Q: What does PET-MAD-S 1.6 (machine-learned potential) give for ordered AlP$_{0.8}$Sb$_{0.2}$ (space group Imm2)?
A: The θ$_D$^el is 450.9 K.

Q: What does GGA-PBE give for MnSiO4 (space group Cmmm) (remark: not the ground state)?
A: The θ$_D$^el is 893.6 K.

Task: estimate the PET-OMAD-S (machine-learned potential) result for BAl2P2As (space group Imm2).
Answer: θ$_D$^el 525.9 K

Task: estimate the rigid-ion Morse (force field) result for ScAlO3 (space group Imma).
Answer: θ$_D$^el 747.8 K

Q: What does r²SCAN give for Ni (space group Fm-3m)?
A: The θ$_D$^el is 512.0 K.
When it is measured, the Debye temperature is 375 K (fcc).

Q: What does GGA-PBEsol give for ZnSiN2 (space group P3m1)?
A: The θ$_D$^el is 665.3 K.

Q: What does GGA-PBEsol give for bcc Fe (space group Im-3m)?
A: The θ$_D$^el is 519.5 K.
When Fe (Im-3m) is measured, the Debye temperature is 453 K (calorimetric, fitted to heat capacity curve).

Q: What does r2SCAN+D3(BJ)-ATM give for GaBNP (space group P3m1)?
A: The θ$_D$^el is 779.9 K.

Q: What does GGA-PBEsol give for ordered Sn$_{0.75}$Si$_{0.25}$O$_2$ (space group P2)?
A: The θ$_D$^el is 574.1 K.

Task: estimate the GGA-PBEsol result for ScYN$_2$ (space group P3m1).
Answer: θ$_D$^el 457.4 K

Task: estimate the GGA-PBEsol result for wurtzite AlN (space group P63mc).
Answer: θ$_D$^el 914.5 K
As measured, AlN (P63mc) has a Debye temperature of 950 K (hexagonal, from elastic constants, from polycrystalline elastic constants).

Task: estimate the SevenNet-l3i5 (machine-learned potential) result for InGa$_3$Al$_2$N$_6$ (space group Pm).
Answer: θ$_D$^el 577.9 K

Q: What does SevenNet-0 (machine-learned potential) give for anti-NiAs-type NbN?
A: The θ$_D$^el is 623.0 K.
As measured, NbN (hexagonal epsilon-NbN, P63/mmc) has a Debye temperature of 738 K (ceramic, 300 K, from elastic constants, ultrasonic interferometry).

Task: estimate the GGA-PBEsol result for MgZnO2 (space group Pmc21) (on the lattice of CdZnO2).
Answer: θ$_D$^el 495.6 K

Q: What does GGA-PBEsol give for LaYS$_3$ (space group P3m1)?
A: The θ$_D$^el is 236.8 K.

Q: What does GGA-PBEsol give for Nb2Ge (space group P-3m1)?
A: The θ$_D$^el is 291.3 K.

Task: estimate the PET-OMAD-S (machine-learned potential) result for ordered Ga$_{0.5}$Al$_{0.5}$P$_{0.5}$Sb$_{0.5}$ (space group Pmm2).
Answer: θ$_D$^el 322.3 K

Q: What does GGA-PBEsol give for MgSeO$_4$ (space group Cmcm)?
A: The θ$_D$^el is 477.7 K.

Task: estimate the GGA-PBE result for ordered AlP$_{0.5}$Sb$_{0.5}$ (space group P3m1).
Answer: θ$_D$^el 359.5 K

Q: What does SevenNet-l3i5 (machine-learned potential) give for CdFeSSe (space group Cm) (remark: doubtful)?
A: The θ$_D$^el is 181.0 K.

Q: What does GGA-PBE give for TaCo2Al (space group P4/mmm)?
A: The θ$_D$^el is 422.4 K.

Task: estimate the MACE-MPA-0 (machine-learned potential) result for HfSi$_2$ (space group Immm) (remark: doubtful: it relaxed to a cell whose proportions differ from the given one's by over 8%).
Answer: θ$_D$^el 321.1 K

Task: estimate the CHGNet 0.3.0 (machine-learned potential) result for GaVO$_4$ (space group Cmmm).
Answer: θ$_D$^el 549.1 K

Task: estimate the PET-OMat-S+D3(BJ) (machine-learned potential) result for ordered In$_{0.125}$Ga$_{0.625}$Al$_{0.25}$Sb (space group Cm).
Answer: θ$_D$^el 239.8 K

Task: estimate the r²SCAN result for TiPN$_3$ (space group Amm2).
Answer: θ$_D$^el 642.1 K

Task: estimate the r²SCAN result for hcp Cu (space group P63/mmc).
Answer: θ$_D$^el 358.2 K
Experimentally, Cu (Fm-3m) has a Debye temperature of 343 K (compiled low-temperature limit).

Q: What does DFT-LDA give for CdZn4S5 (space group I-4m2)?
A: The θ$_D$^el is 329.4 K.

Q: What does DFT-LDA give for Mg$_2$Ni (space group I4/mcm)?
A: The θ$_D$^el is 400.2 K.
In the lab, Mg2Ni (P6222) shows a Debye temperature of 420 K (Ni-site Debye temperature only, from gamma-ray scattering, nuclear resonant photon scattering).

Q: What does DFT-LDA give for B$_3$PAsSb (space group P3m1)?
A: The θ$_D$^el is 649.5 K.

Task: estimate the GGA-PBE result for rock-salt InN (space group Fm-3m).
Answer: θ$_D$^el 478.6 K
Measurements on InN (P63mc) find a Debye temperature of 660 K (calorimetric, fit over narrow temperature range, heat capacity Debye fit).

Task: estimate the PET-OMat-S (machine-learned potential) result for Ga$_3$P$_2$As (space group Imm2).
Answer: θ$_D$^el 379.5 K

Task: estimate the SevenNet-0 (machine-learned potential) result for Ge$_3$As$_4$ (space group P6$_3$).
Answer: θ$_D$^el 107.7 K